DFT results

formula & symmetry & case & functional & remark & result & expt. \\
\hline
MnBiSbTe4 & R3m & sheet, 2 layers & r²SCAN & - & ionization potential 4.5 eV & - \\
rhombohedral Y4AgHg2In & #166 & (11-20) surface plane, 10.3 Å thick film & r2SCAN+rVV10 & - & calculated band gap 0.0 eV & - \\
CdZn3S3Se & Cm & Cl substituting for Se, under +1.6% of biaxial strain in the (001) plane (on the ordered crystal's own axes), 1 in 4 & GGA-PBE & - & substitution energy 1.0 eV & - \\
hexagonal NbMoS2Se2 & #187 & Sb-for-Mo substitution, 1/4 substitution & r2SCAN+rVV10 & - & lattice constant a 3.406 Å; lattice constant c 12.47 Å; mean distance from the doped site to its 6 nearest neighbours 2.679 Å; change in volume per atom 3.737 % & - \\
tetragonal CuO (cupric oxide) & #131 & - & GGA-PBEsol & - & lattice constant a 2.905 Å; lattice constant c 5.125 Å; density 6.107 g/cm³; mean distance to the nearest neighbour 1.937 Å; shortest distance between two atoms 1.937 Å & CuO (tenorite, C2/c): density 6450 kg/m³ \\
Al4P2AsSb & R3m & - & HSEsol & - & calculated smallest direct gap 1.360 eV & - \\
hexagonal Re3N & #187 & - & DFT-LDA & doubtful: it includes the strain energy of another functional's geometry & formation energy -0.2 eV per atom & - \\
BiSbSe2Te & R3m & As substituting for Te, 1 in 7 & r2SCAN+D3(BJ) & - & substitution energy 0.8 eV & - \\
FeCoNi2 & Pmmm & - & PW91 & - & density of states within about 0.2 eV of the Fermi level 0.814 states/eV per atom; mean Fermi velocity 3.213 10⁵ m/s; spin polarisation near the Fermi level -62.34 %; largest spin moment on one atom 2.725 μB & - \\
TaVO5 & P21/m & (010) surface, 7.4 Å film & r²SCAN & - & electron affinity 5.0 eV & - \\
rhombohedral YSc2AlN4 & #160 & neutral O in an interstitial position, 32 atoms per supercell & GGA-PBEsol & - & largest shift of a host atom 0.346 Å & - \\
tetragonal AlCu & #123 & - & SevenNet-l3i5 (machine-learned potential) & doubtful: it relaxed to a cell whose proportions differ from the given one's by over 8% & volume 13 Å³ per atom & AlCu (C2/m): volume 14.03 Å³/atom (diffraction) \\